Calculated properties

Fe₂O in P3̄m1, #164; DFT (r2SCAN); density of states N(E) averaged over approximately E_F ± 0.2 eV: 0.671 states/eV per atom; average electron speed at the Fermi level: 2.580 10⁵ m/s; near-E_F spin polarization: -82.76 %; max. atomic spin moment m_s: 3.287 μB
Y₂TiAu₆ in P6/mmm, #191; DFT-PBEsol (remark: doubtful); density of states N(E) averaged over approximately E_F ± 0.2 eV: 0.823 states/eV per atom
ordered Mg₀.₁Cd₀.₃Zn₀.₆S in Pm, #6; DFT-PBEsol; theoretical E_gap: 1.53 eV
AuInSTe in R3m, #160; optB88-vdW; volume: 30.4 Å3/atom
YCo2In in Pmma; PET-OMat-S (machine-learned potential); ΔH_f: -0.26 eV per atom
Fr2NaLiSe2 in P-4m2; DFT-PBEsol (remark: without LO-TO splitting); highest-frequency Γ mode without LO–TO splitting: 272 1/cm
Li2InGaSe2Te2 in C2; DFT-PBEsol; volume: 27.4 Å3/atom
α-tantalum hemicarbide in P3̄m1, #164; MACE-MPA-0 (machine-learned potential); volume: 13.8 Å3/atom; vs measured: volume = 13.77 Å³/atom (293 K, diffraction)
CaMg₃Ge₈O₂₀ in Pm, #6; DFT (r2SCAN); a-axis lattice constant: 7.327 angstrom; b lattice parameter: 5.649 angstrom; length of lattice vector c: 7.963 angstrom; crystallographic density D_x: 5.109 g/cm³; average distance from each atom to its closest neighbor: 1.880 angstrom; conventional unit-cell parameter β: 90.12 degrees
Ta₄Pd₃Au in Pm, #6, +1% biaxial strain in the (100) plane, other dimensions held; DFT (LDA); theoretical E_gap: 0.00 eV
Ta2IrAl3 in P63/mmc, at 16 GPa; TPSS; density of states N(E) averaged over approximately E_F ± 0.4 eV: 0.487 states/eV per atom
titanium monosulfide in P6̄m2, #187, at 16 GPa; hybrid DFT (HSE06); volume: 13.2 Å3/atom; vs measured: TiS (R-3m) at ambient pressure: volume = 14.86 Å³/atom (diffraction)
YPS in Pnma, #62; DFT-PBEsol; compression modulus: 96 GPa
ordered Ge₃Sn₀.₅Si₁.₅C₃ in Pm, #6, -1% biaxial strain in the (001) plane; rSCAN (remark: doubtful); directional harmonic mean hole mass ⟨1/m_h*⟩⁻¹: 0.472 m_e
C14H10P2 in P21/c; HSE06+D3(BJ); theoretical E_g^dir: 2.954 eV
ordered Ta₀.₅Nb₀.₅NiSi in Pmn2₁, #31, at 8 GPa; HISS; density of states N(E) averaged over approximately E_F ± 0.4 eV: 0.350 states/eV per atom
ordered In₀.₇₅Al₀.₂₅P₀.₅Sb₀.₅ in P4̄m2, #115; evGW0@r²SCAN; theoretical E_gap: 0.86 eV
stannite copper cadmium tin sulfide, +1% uniaxial strain along [100]; DFT (r2SCAN); volume: 21.2 Å3/atom
HfPt2S6 in C2/m; HSE12s; theoretical E_g^dir: 2.145 eV
Mn₅Co₆Ge in Immm, #71, +1% uniaxial strain along [001]; DFT-PBEsol; a-axis lattice constant: 3.976 angstrom; b lattice parameter: 5.611 angstrom; length of lattice vector c: 12.07 angstrom; crystallographic density D_x: 8.642 g/cm³; average distance from each atom to its closest neighbor: 2.430 angstrom; shortest Co–neighbor distance in the first coordination shell: 2.425 angstrom
FeRh₃Al₂ in P4/mmm, #123; DFT-PBEsol; density of states N(E) averaged over approximately E_F ± 0.2 eV: 0.510 states/eV per atom; near-E_F spin polarization: -65.83 %; Voigt–Reuss–Hill shear modulus: 101.5 GPa; Young's modulus (Voigt–Reuss–Hill average): 263.4 GPa; single-crystal elastic constant C11: 313.2 GPa; single-crystal elastic constant C12: 160.0 GPa
La₄ZrN₅ in I4/m, #87; DFT-PBEsol; compression modulus: 144 GPa
CrPt₂ in Cm, #8; DFT (LDA); density of states N(E) averaged over approximately E_F ± 0.2 eV: 1.389 states/eV per atom
MnGeS₄ in C2/m, #12; rVV10; volume: 19.0 Å3/atom
PrNi₅ in P6/mmm, #191; DFT-PBEsol; total magnetic moment per atom: 0.15 μB per atom
tetragonal triuranium silicide; DFT (r2SCAN); a-axis lattice constant: 5.953 angstrom; length of lattice vector c: 8.543 angstrom; crystallographic density D_x: 16.28 g/cm³; average distance from each atom to its closest neighbor: 2.860 angstrom; shortest U–neighbor distance in the first coordination shell: 2.821 angstrom; longest U–X distance (X = first-shell neighbor): 3.188 angstrom; vs measured: a = 6.033, c = 8.69 Å (D0c), density = 15.58 g/cm³ (body-centered tetragonal, X-ray diffraction)
Ag₃TlZrS₄ in P4̄3m, #215; hybrid DFT (HSE06); theoretical E_g^dir: 3.500 eV; Voigt–Reuss–Hill shear modulus: 7.69 GPa; Young's modulus (Voigt–Reuss–Hill average): 21.38 GPa; single-crystal elastic constant C11: 55.33 GPa; single-crystal elastic constant C12: 21.26 GPa; single-crystal elastic constant C44: 4.22 GPa
BaRhAsO₆ in P3̄1c, #163; DFT-PBEsol; volume: 14.2 Å3/atom
γ-Y2Si2O7 in P21/c; MACE-MPA-0 (machine-learned potential); volume: 13.3 Å3/atom; vs measured: Y2Si2O7 (C2/m): volume = 12.92 Å³/atom (280 K, diffraction)
Mo3CAs in Cmcm, +0.5% biaxial strain in the (001) plane; DFT (r2SCAN); a-axis lattice constant: 3.148 angstrom; b lattice parameter: 10.99 angstrom; length of lattice vector c: 7.932 angstrom; crystallographic density D_x: 9.069 g/cm³; average distance from each atom to its closest neighbor: 2.193 angstrom; shortest Mo–neighbor distance in the first coordination shell: 2.049 angstrom
ordered Ga₀.₈Al₀.₂P in R3m, #160, +1.6% biaxial strain in the (0001) plane; DFT (r2SCAN) (remark: doubtful); average electron effective mass: 0.20 m_e
Cu₃IrIn₈ in Pm3̄m, #221; hybrid DFT (HSE06); compression modulus: 71 GPa